Relaxed structures from a DFT study of interstitial Al in Si2CN4 (Aea2)

They can include metastable forms and reference structures, such as a clean host or a free molecule. Learned potentials proposed many of the starting structures, and made any amorphous part.

A periodic cell (AlC12N48Si24, charge +3), relaxed in r2SCAN with forces of up to 0.13 eV/Å left:
85
Lattice="10.9346 0 0 5.4673 -6.963 -7.2743 5.4673 6.963 -7.2743" pbc="T T T"
C 10.945 0.018 -14.387
C 16.436 -0.005 -14.28
N 13.578 -1.224 -12.517
C 13.504 -0.039 -12.095
N 19.257 -1.113 -11.826
C 19.178 0.094 -11.849
N 13.401 1.099 -11.794
N 19.114 1.301 -11.819
Si 7.651 -4.173 -9.722
Si 13.157 -4.139 -9.672
Si 10.401 -2.823 -9.659
Si 15.877 -2.821 -9.695
Si 11.466 2.792 -9.676
Si 16.911 2.778 -9.715
Si 14.188 4.151 -9.704
Si 8.728 4.121 -9.633
N 16.307 -1.218 -9.468
C 16.417 -0.02 -9.46
C 10.88 -0.008 -9.369
N 11.108 1.178 -9.371
N 16.524 1.18 -9.391
N 10.644 -1.19 -9.308
N 15.716 3.776 -8.956
N 11.64 -3.788 -8.938
N 17.079 -3.832 -8.947
N 8.902 -3.326 -8.933
N 14.366 -3.144 -8.941
N 7.517 3.089 -8.942
N 12.98 3.189 -8.939
N 10.262 3.807 -8.945
Si 5.943 -4.101 -7.261
Si 11.519 -4.15 -7.257
Si 8.722 -2.975 -7.263
Si 14.204 -2.736 -7.267
Si 7.676 2.577 -7.314
Si 13.164 2.859 -7.262
Si 15.849 4.134 -7.307
Si 10.451 4.164 -7.286
N 5.428 -5.768 -7.058
N 5.694 5.741 -7.105
N 11.309 -5.818 -6.992
N 8.236 -1.371 -6.995
N 13.864 -1.109 -7.044
C 8.139 -0.181 -6.996
C 13.733 0.087 -7.008
Al 7.537 5.196 -7.008
N 10.577 5.806 -6.961
N 8.034 1.029 -6.928
N 13.618 1.286 -6.909
N 8.832 3.751 -6.605
N 7.491 -3.957 -6.516
N 12.999 -3.701 -6.501
N 10.232 -3.271 -6.511
N 15.718 -3.113 -6.489
N 11.634 3.211 -6.519
N 6.263 3.311 -6.531
N 14.366 3.905 -6.519
Si 10.389 -2.829 -4.855
Si 11.483 2.813 -4.855
Si 8.745 4.085 -4.857
Si 7.624 -4.15 -4.812
Si 13.16 -4.064 -4.829
Si 4.944 -2.737 -4.804
Si 5.991 2.88 -4.827
Si 14.199 4.235 -4.818
N 5.577 1.265 -4.697
N 10.694 -1.18 -4.645
C 10.896 0.009 -4.642
C 5.493 0.062 -4.639
N 11.091 1.203 -4.578
N 5.407 -1.137 -4.529
N 6.115 -3.801 -4.083
N 11.625 -3.768 -4.088
N 8.874 -3.227 -4.097
N 3.386 -3.002 -4.051
N 7.518 3.218 -4.08
N 12.997 3.189 -4.103
N 10.247 3.823 -4.123
N 4.797 3.872 -4.092
N 2.458 1.049 -2.252
C 8.245 0.012 -2.205
N 8.095 1.207 -2.198
N 8.416 -1.182 -2.142
C 2.602 -0.081 -1.939
N 2.698 -1.281 -1.535

A periodic cell (AlC12N48Si24, charge +1), relaxed in r2SCAN with forces of up to 0.26 eV/Å left:
85
Lattice="10.9346 0 0 5.4673 -6.963 -7.2743 5.4673 6.963 -7.2743" pbc="T T T"
C 16.393 0.03 -14.279
C 21.505 -0.019 -14.346
N 13.603 -1.097 -12.445
C 13.606 0.056 -11.956
N 19.328 -1.132 -11.892
C 19.185 0.067 -11.9
N 19.04 1.265 -11.827
N 13.548 1.206 -11.672
Si 7.655 -4.135 -9.745
Si 13.134 -4.141 -9.691
Si 15.887 -2.863 -9.662
Si 10.383 -2.836 -9.693
Si 11.434 2.802 -9.661
Si 16.904 2.77 -9.704
Si 14.181 4.148 -9.652
Si 8.693 4.155 -9.628
N 16.575 1.128 -9.481
N 16.367 -1.273 -9.36
N 10.705 -1.195 -9.444
C 16.469 -0.071 -9.446
C 10.851 0.002 -9.43
N 10.994 1.2 -9.361
N 17.076 -3.938 -8.942
N 11.621 -3.774 -8.934
N 8.876 -3.246 -8.929
N 14.36 -3.185 -8.937
N 7.491 3.126 -8.944
N 12.959 3.145 -8.933
N 15.687 3.713 -8.934
N 10.237 3.841 -8.946
Si 8.716 -2.87 -7.254
Si 14.266 -2.859 -7.251
Si 7.647 2.719 -7.275
Si 13.112 2.78 -7.255
Si 15.862 4.081 -7.26
Si 10.385 4.171 -7.271
Si 6.062 -4.393 -7.246
Si 11.482 -4.107 -7.249
N 6.18 -6.14 -7.066
N 11.167 -5.756 -6.973
N 8.258 -1.264 -7.024
N 14.097 -1.186 -6.977
C 8.191 -0.064 -7.031
C 13.746 -0.029 -6.999
N 8.129 1.142 -6.979
N 13.406 1.134 -6.966
N 5.551 5.652 -7.03
N 10.629 5.818 -6.972
Al 7.292 6.203 -7.049
N 8.83 3.788 -6.567
N 7.548 -3.88 -6.483
N 12.976 -3.714 -6.495
N 15.731 -3.425 -6.495
N 10.243 -3.161 -6.505
N 6.127 3.053 -6.519
N 11.59 3.204 -6.525
N 14.332 3.769 -6.521
Si 4.946 -2.863 -4.858
Si 8.681 4.163 -4.891
Si 14.183 4.193 -4.86
Si 7.667 -4.095 -4.789
Si 13.138 -4.089 -4.822
Si 10.396 -2.771 -4.83
Si 5.97 2.774 -4.826
Si 11.412 2.876 -4.85
N 5.423 -1.244 -4.749
N 10.78 -1.14 -4.588
C 5.547 -0.049 -4.641
C 10.892 0.062 -4.6
N 5.683 1.143 -4.48
N 11.01 1.264 -4.547
N 6.136 -3.822 -4.063
N 11.606 -3.763 -4.087
N 3.394 -3.051 -4.055
N 8.874 -3.122 -4.073
N 7.48 3.251 -4.086
N 12.927 3.258 -4.108
N 4.746 3.757 -4.095
N 10.194 3.885 -4.107
N 2.66 1.146 -2.43
C 2.721 -0.006 -2.154
C 8.2 -0.001 -2.165
N 8.031 1.191 -2.23
N 8.352 -1.196 -2.068
N 2.717 -1.172 -1.681

A periodic cell (AlC12N48Si24, charge -3), relaxed in r2SCAN with forces of up to 0.18 eV/Å left:
85
Lattice="10.9346 0 0 5.4673 -6.963 -7.2743 5.4673 6.963 -7.2743" pbc="T T T"
Al 12.456 -0.133 -14.285
C 16.421 -0.053 -14.246
C 13.335 -0.09 -12.436
N 13.681 -1.234 -11.853
C 19.184 0.029 -11.886
N 19.02 1.225 -11.902
N 19.359 -1.167 -11.819
N 13.501 1.076 -11.801
Si 7.669 -4.262 -9.671
Si 10.444 -2.903 -9.651
Si 15.824 -2.792 -9.719
Si 11.477 2.781 -9.685
Si 16.963 2.796 -9.711
Si 14.215 4.234 -9.665
Si 13.243 -4.337 -9.607
Si 8.738 4.271 -9.643
C 16.457 -0.017 -9.506
N 16.765 1.141 -9.533
N 16.202 -1.184 -9.401
C 11.018 -0.074 -9.398
N 11.158 1.126 -9.374
N 10.861 -1.274 -9.342
N 17.068 -3.724 -8.992
N 14.307 -3.086 -8.954
N 7.518 3.192 -8.951
N 11.64 -3.937 -8.928
N 8.895 -3.215 -8.949
N 12.963 3.251 -8.932
N 15.692 3.617 -8.948
N 10.245 3.715 -8.935
Si 5.897 -4.205 -7.365
N 16.429 -5.874 -7.325
Si 8.665 -2.91 -7.277
Si 14.184 -2.792 -7.276
Si 7.653 2.801 -7.285
Si 13.147 2.866 -7.271
Si 10.382 4.092 -7.27
Si 15.86 4.166 -7.33
N 16.261 5.836 -7.299
Si 11.46 -4.207 -7.241
C 8.109 -0.067 -7.054
N 7.909 1.125 -7.06
N 13.557 1.233 -7.06
N 8.302 -1.26 -7
C 13.718 0.039 -7.028
N 10.753 5.724 -6.993
N 11.179 -5.833 -6.871
N 13.89 -1.152 -6.934
N 7.431 -3.897 -6.556
N 12.948 -3.723 -6.502
N 10.192 -3.255 -6.519
N 15.673 -3.237 -6.514
N 6.165 3.25 -6.5
N 11.631 3.166 -6.506
N 8.895 3.688 -6.509
N 14.367 3.823 -6.499
Si 7.656 -4.304 -4.837
Si 13.145 -4.091 -4.831
Si 4.941 -2.856 -4.838
Si 10.341 -2.843 -4.848
Si 6.026 2.79 -4.827
Si 11.462 2.83 -4.823
Si 14.22 4.139 -4.806
Si 8.651 4.169 -4.824
N 5.421 -1.239 -4.663
N 10.735 -1.201 -4.667
C 5.472 -0.035 -4.686
N 5.535 1.171 -4.702
C 10.917 -0.007 -4.644
N 11.095 1.185 -4.595
N 6.124 -3.858 -4.091
N 11.611 -3.766 -4.105
N 8.828 -3.172 -4.093
N 3.415 -3.133 -4.072
N 12.983 3.182 -4.086
N 4.811 3.768 -4.069
N 10.222 3.796 -4.113
N 7.551 3.01 -4.048
N 3.048 -1.114 -2.084
N 2.552 1.133 -2.144
N 8.621 -1.131 -1.959
N 8.432 1.211 -1.768
C 2.494 -0.043 -1.542
C 8.961 0.044 -1.486
C 10.225 0.033 -0.447

A periodic cell (AlC24N96Si48, charge -3), relaxed in r2SCAN:
169
Lattice="0 -13.9259 0 0 0 -14.5487 10.9346 -6.963 -7.2743" pbc="T T T"
N 10.212 -17.113 -21.085
Si 7.673 -18.029 -19.41
Si 10.407 -16.746 -19.415
Si 8.746 -9.754 -19.393
N 10.781 -15.108 -19.169
C 10.914 -13.909 -19.225
C 8.236 -6.928 -19.176
N 8.086 -5.733 -19.193
N 8.386 -8.124 -19.099
N 7.513 -10.717 -18.65
N 8.883 -17.071 -18.644
N 10.255 -10.127 -18.637
Si 8.725 -16.754 -16.963
Si 7.66 -11.11 -16.98
Si 4.9 -9.825 -16.953
Si 10.412 -9.792 -16.958
Si 5.999 -4.171 -16.976
N 8.049 -12.74 -16.756
N 5.685 -5.82 -16.751
N 8.34 -15.13 -16.674
C 8.19 -13.936 -16.744
N 5.316 -8.201 -16.691
N 10.754 -8.167 -16.658
C 5.492 -7.009 -16.748
C 10.901 -6.971 -16.709
N 7.519 -17.739 -16.22
N 10.236 -17.102 -16.212
N 6.146 -10.785 -16.218
N 3.387 -10.156 -16.233
N 8.89 -10.171 -16.214
N 4.798 -3.238 -16.212
C 2.504 -13.975 -16.093
N 0.042 -12.822 -14.572
Si 0.425 -11.157 -14.645
Si 3.19 -9.859 -14.552
Si 2.197 -4.154 -14.562
Si 7.67 -18.097 -14.54
Si 4.943 -16.813 -14.539
Si 10.383 -16.757 -14.532
Si 5.981 -11.167 -14.541
Si 8.719 -9.816 -14.537
N 5.365 -15.195 -14.259
N 10.753 -15.125 -14.274
Al 1.538 -14.069 -14.282
C 5.507 -14 -14.301
C 10.93 -13.933 -14.301
N 5.695 -12.806 -14.281
N 2.849 -8.211 -14.254
N 8.354 -8.186 -14.293
C 2.652 -7.018 -14.311
C 8.217 -6.989 -14.322
N 2.447 -5.826 -14.31
N 8.084 -5.793 -14.299
N 6.167 -17.781 -13.77
N 8.869 -17.116 -13.785
N 1.955 -10.848 -13.846
N 7.495 -10.766 -13.782
N 4.726 -10.234 -13.807
N 10.234 -10.165 -13.786
N 0.697 -3.684 -13.803
N 3.447 -3.264 -13.792
C 2.421 -14.046 -12.441
Si 2.142 -11.293 -12.153
Si 8.684 -16.785 -12.093
Si 7.678 -11.1 -12.09
Si 4.88 -9.875 -12.132
Si 10.388 -9.765 -12.109
Si 6.016 -4.222 -12.081
Si 0.543 -4.114 -12.143
Si 3.257 -2.771 -12.118
N 0.103 -5.745 -11.951
C 10.918 -20.869 -11.892
N 8.247 -15.148 -11.869
C 8.177 -13.94 -11.876
N 5.254 -8.24 -11.88
N 10.799 -8.143 -11.902
C 5.44 -7.048 -11.89
N 5.614 -5.855 -11.857
N 2.884 -15.127 -11.828
N 2.445 -12.872 -11.808
N 8.115 -12.73 -11.835
N 10.23 -17.06 -11.392
N 0.652 -10.758 -11.371
N 6.133 -10.807 -11.377
N 3.367 -10.245 -11.407
N 8.856 -10.058 -11.355
N 2.059 -3.841 -11.376
N 4.797 -3.231 -11.372
N 7.553 -17.847 -11.327
Si 4.986 -16.806 -9.704
Si 10.379 -16.7 -9.715
Si 0.505 -11.125 -9.708
Si 6.008 -11.137 -9.692
Si 3.23 -9.859 -9.744
Si 2.218 -4.179 -9.707
Si 7.785 -18.225 -9.601
Si 8.753 -9.622 -9.649
N 10.791 -15.094 -9.469
N 2.882 -8.211 -9.506
C 2.716 -7.016 -9.493
N 5.395 -15.182 -9.383
C 5.551 -13.984 -9.431
N 5.749 -12.79 -9.397
N 0.075 -12.734 -9.401
N 2.544 -5.823 -9.417
N 8.598 -8.034 -9.217
N 6.184 -17.825 -8.952
N 8.839 -16.947 -8.982
N 7.488 -10.632 -8.953
N 4.736 -10.216 -8.96
N 10.23 -10.245 -8.966
N 8.454 -5.696 -9.019
N 2.008 -10.768 -8.939
N 0.702 -3.796 -8.939
N 3.457 -3.241 -8.947
C 8.961 -6.87 -8.74
C 10.225 -6.9 -7.696
Si 8.717 -16.678 -7.295
Si 2.179 -11.123 -7.269
Si 7.673 -11.03 -7.293
Si 4.903 -9.798 -7.296
Si 10.392 -9.726 -7.344
N 10.783 -8.064 -7.283
Si 6.015 -4.168 -7.27
Si 0.541 -4.146 -7.258
Si 3.282 -2.846 -7.286
N 2.914 -15.136 -7.052
C 2.733 -13.945 -7.061
N 8.065 -12.66 -7.059
N 5.248 -8.159 -7.083
C 8.227 -13.855 -7.037
N 2.553 -12.753 -7.013
C 5.474 -6.976 -7.034
N 0.172 -5.778 -6.999
N 8.401 -15.046 -6.947
N 5.686 -5.794 -6.913
N 7.5 -17.636 -6.521
N 0.671 -10.753 -6.513
N 6.151 -10.716 -6.527
N 3.402 -10.159 -6.519
N 8.895 -10.085 -6.519
N 2.051 -3.78 -6.514
N 4.779 -3.212 -6.52
Si 5.997 -11.098 -4.855
Si 4.931 -16.746 -4.842
Si 0.516 -11.091 -4.826
Si 3.245 -9.803 -4.832
Si 2.221 -4.114 -4.825
N 5.387 -15.127 -4.666
C 5.507 -13.929 -4.654
N 0.093 -12.708 -4.578
N 5.673 -12.734 -4.615
N 2.907 -8.153 -4.6
C 2.743 -6.957 -4.621
N 2.584 -5.761 -4.595
N 6.157 -17.719 -4.099
N 2.03 -10.76 -4.093
N 4.771 -10.154 -4.095
N 0.687 -3.767 -4.11
N 3.428 -3.149 -4.075
Si 2.188 -11.235 -2.399
Si 0.563 -4.135 -2.432
Si 3.279 -2.689 -2.369
C 0.058 -6.949 -2.231
N 0.273 -5.771 -2.211
N 3.066 -15.031 -2.107
N 2.569 -12.788 -2.122
N 0.654 -10.696 -1.727
N 2.064 -3.773 -1.682

A periodic cell (AlC12N48Si24, charge -2, atomic moments summing to 0.6 μB), relaxed in r2SCAN with forces of up to 0.19 eV/Å left:
85
Lattice="10.9346 0 0 5.4673 -6.963 -7.2743 5.4673 6.963 -7.2743" pbc="T T T"
Al 12.436 -0.14 -14.275
C 16.42 -0.051 -14.248
C 13.392 -0.097 -12.395
N 13.681 -1.252 -11.866
C 19.183 0.03 -11.882
N 19.028 1.227 -11.903
N 19.351 -1.166 -11.81
N 13.482 1.085 -11.837
Si 7.658 -4.215 -9.674
Si 10.447 -2.898 -9.653
Si 15.82 -2.789 -9.716
Si 11.479 2.78 -9.683
Si 16.957 2.793 -9.716
Si 14.215 4.238 -9.663
Si 13.243 -4.336 -9.603
Si 8.737 4.218 -9.65
C 16.463 -0.018 -9.508
N 16.771 1.14 -9.538
N 16.201 -1.185 -9.406
C 11.015 -0.071 -9.395
N 11.165 1.128 -9.377
N 10.855 -1.27 -9.34
N 17.065 -3.727 -8.988
N 14.303 -3.078 -8.959
N 11.637 -3.939 -8.933
N 8.896 -3.218 -8.946
N 7.512 3.192 -8.944
N 12.962 3.255 -8.934
N 15.691 3.616 -8.949
N 10.243 3.719 -8.935
Si 5.89 -4.199 -7.358
N 5.506 -5.877 -7.314
Si 8.671 -2.904 -7.272
Si 14.177 -2.784 -7.279
Si 7.649 2.792 -7.278
Si 13.15 2.866 -7.273
Si 10.389 4.093 -7.265
Si 15.859 4.158 -7.33
N 16.27 5.833 -7.299
Si 11.462 -4.205 -7.244
C 8.108 -0.069 -7.053
N 7.913 1.124 -7.057
N 13.568 1.238 -7.061
N 8.294 -1.263 -6.999
C 13.721 0.043 -7.028
N 10.742 5.726 -6.997
N 11.172 -5.831 -6.873
N 13.887 -1.149 -6.931
N 7.433 -3.901 -6.56
N 12.947 -3.723 -6.505
N 10.195 -3.253 -6.521
N 15.67 -3.23 -6.513
N 6.163 3.246 -6.497
N 11.632 3.161 -6.505
N 8.892 3.693 -6.513
N 14.366 3.829 -6.5
Si 10.345 -2.842 -4.85
Si 7.652 -4.27 -4.845
Si 13.141 -4.097 -4.838
Si 4.941 -2.853 -4.839
Si 6.019 2.787 -4.825
Si 11.463 2.822 -4.825
Si 8.663 4.13 -4.828
Si 14.223 4.147 -4.81
N 10.733 -1.201 -4.665
C 5.467 -0.034 -4.672
N 5.524 1.171 -4.687
N 5.413 -1.24 -4.638
C 10.915 -0.009 -4.638
N 11.099 1.183 -4.576
N 6.124 -3.863 -4.095
N 11.611 -3.767 -4.107
N 8.83 -3.177 -4.093
N 3.414 -3.133 -4.073
N 7.551 3.008 -4.05
N 12.989 3.176 -4.087
N 4.811 3.774 -4.071
N 10.227 3.795 -4.112
N 3.014 -1.143 -2.083
N 2.512 1.15 -2.116
N 8.631 -1.125 -1.967
N 8.447 1.219 -1.762
C 2.539 -0.039 -1.621
C 8.969 0.048 -1.494
C 10.235 0.032 -0.449

A periodic cell (AlC12N48Si24, charge -3), relaxed in HSE06:
85
Lattice="10.9346 0 0 5.4673 -6.963 -7.2743 5.4673 6.963 -7.2743" pbc="T T T"
Al 12.461 -0.13 -14.289
C 16.426 -0.054 -14.254
C 13.335 -0.09 -12.441
N 13.681 -1.231 -11.869
C 19.179 0.026 -11.888
N 19.011 1.215 -11.909
N 19.358 -1.163 -11.827
N 13.488 1.074 -11.819
Si 7.672 -4.263 -9.663
Si 15.824 -2.792 -9.719
Si 11.477 2.782 -9.682
Si 16.964 2.796 -9.711
Si 14.216 4.232 -9.66
Si 13.247 -4.336 -9.601
Si 10.446 -2.901 -9.647
Si 8.736 4.269 -9.635
C 16.448 -0.014 -9.515
N 16.755 1.138 -9.546
N 10.85 -1.263 -9.356
N 16.19 -1.174 -9.418
C 11.013 -0.071 -9.405
N 11.159 1.122 -9.385
N 17.075 -3.71 -8.987
N 11.648 -3.926 -8.924
N 8.9 -3.219 -8.943
N 14.314 -3.094 -8.947
N 7.516 3.188 -8.946
N 12.962 3.252 -8.926
N 15.688 3.61 -8.941
N 10.243 3.712 -8.93
Si 5.897 -4.201 -7.365
N 16.424 -5.875 -7.344
Si 8.664 -2.91 -7.273
Si 14.183 -2.793 -7.27
Si 7.656 2.799 -7.281
Si 13.15 2.865 -7.266
Si 10.384 4.092 -7.267
Si 15.859 4.169 -7.326
N 16.252 5.846 -7.31
Si 11.461 -4.207 -7.24
C 8.117 -0.067 -7.054
N 7.914 1.118 -7.062
N 13.547 1.223 -7.063
N 8.311 -1.253 -7.006
C 13.711 0.036 -7.029
N 10.756 5.73 -7.003
N 11.182 -5.839 -6.887
N 13.884 -1.148 -6.943
N 7.428 -3.893 -6.553
N 12.946 -3.722 -6.498
N 10.19 -3.263 -6.516
N 15.671 -3.24 -6.507
N 11.636 3.173 -6.5
N 6.173 3.26 -6.491
N 8.899 3.684 -6.504
N 14.372 3.814 -6.489
Si 7.659 -4.3 -4.836
Si 13.149 -4.093 -4.829
Si 4.941 -2.856 -4.832
Si 10.345 -2.844 -4.847
Si 6.026 2.792 -4.819
Si 11.46 2.828 -4.82
Si 14.217 4.137 -4.798
Si 8.65 4.167 -4.821
N 5.413 -1.232 -4.662
N 10.731 -1.195 -4.675
C 5.474 -0.033 -4.678
N 5.548 1.165 -4.695
C 10.915 -0.008 -4.648
N 11.095 1.177 -4.603
N 6.132 -3.848 -4.086
N 11.618 -3.76 -4.102
N 8.835 -3.173 -4.089
N 3.42 -3.141 -4.064
N 12.98 3.18 -4.079
N 4.807 3.764 -4.063
N 10.22 3.789 -4.109
N 7.55 3.015 -4.04
N 3.043 -1.114 -2.083
N 2.548 1.132 -2.125
N 8.634 -1.13 -1.957
N 8.427 1.201 -1.776
C 2.496 -0.047 -1.542
C 8.96 0.044 -1.497
C 10.232 0.036 -0.464

A periodic cell (AlC12N48Si24, charge -3), relaxed in DD-RSH-CAM:
85
Lattice="10.9346 0 0 5.4673 -6.963 -7.2743 5.4673 6.963 -7.2743" pbc="T T T"
Al 12.441 -0.141 -14.308
C 16.417 -0.048 -14.281
C 13.335 -0.091 -12.462
N 13.712 -1.218 -11.897
N 19.369 -1.166 -11.857
C 19.171 0.013 -11.904
N 13.457 1.075 -11.852
N 18.978 1.19 -11.919
Si 15.838 -2.791 -9.707
Si 11.477 2.794 -9.671
Si 16.963 2.794 -9.693
Si 7.68 -4.269 -9.648
Si 13.256 -4.329 -9.594
Si 10.448 -2.89 -9.639
N 16.747 1.136 -9.555
Si 14.222 4.222 -9.646
Si 8.729 4.259 -9.631
N 16.177 -1.162 -9.455
C 16.442 -0.01 -9.534
N 10.814 -1.238 -9.392
C 11.001 -0.056 -9.433
N 11.167 1.127 -9.412
N 17.092 -3.694 -8.969
N 11.665 -3.89 -8.906
N 8.915 -3.236 -8.923
N 14.342 -3.121 -8.925
N 7.512 3.188 -8.925
N 12.961 3.255 -8.907
N 15.692 3.61 -8.923
N 10.238 3.712 -8.912
N 16.432 -5.875 -7.359
Si 5.9 -4.196 -7.356
Si 8.672 -2.903 -7.262
Si 14.187 -2.8 -7.259
Si 7.66 2.797 -7.265
Si 13.15 2.855 -7.253
Si 10.389 4.098 -7.253
Si 15.865 4.172 -7.315
N 16.236 5.855 -7.31
Si 11.464 -4.2 -7.233
C 8.126 -0.062 -7.064
N 7.91 1.114 -7.063
N 13.509 1.204 -7.066
N 8.337 -1.238 -7.03
N 13.887 -1.149 -6.976
C 13.697 0.027 -7.043
N 10.736 5.745 -7.019
N 11.181 -5.841 -6.935
N 7.424 -3.866 -6.538
N 12.948 -3.724 -6.48
N 10.191 -3.268 -6.496
N 15.667 -3.249 -6.491
N 11.647 3.192 -6.482
N 6.181 3.268 -6.475
N 8.908 3.677 -6.493
N 14.385 3.787 -6.478
Si 7.656 -4.294 -4.829
Si 13.149 -4.108 -4.815
Si 4.942 -2.853 -4.821
Si 10.353 -2.843 -4.832
Si 6.03 2.796 -4.807
Si 11.464 2.823 -4.809
Si 14.217 4.127 -4.794
Si 8.661 4.176 -4.816
N 5.358 -1.214 -4.679
N 10.717 -1.187 -4.683
C 5.47 -0.028 -4.685
C 10.92 -0.011 -4.661
N 5.593 1.159 -4.696
N 11.117 1.165 -4.628
N 6.145 -3.816 -4.067
N 11.627 -3.75 -4.08
N 3.431 -3.175 -4.05
N 8.851 -3.191 -4.07
N 12.978 3.184 -4.061
N 10.219 3.77 -4.09
N 7.545 3.048 -4.025
N 4.798 3.746 -4.047
N 3.019 -1.12 -2.124
N 2.53 1.126 -2.109
N 8.653 -1.141 -1.952
N 8.409 1.182 -1.811
C 2.481 -0.066 -1.562
C 8.953 0.041 -1.519
C 10.233 0.044 -0.47
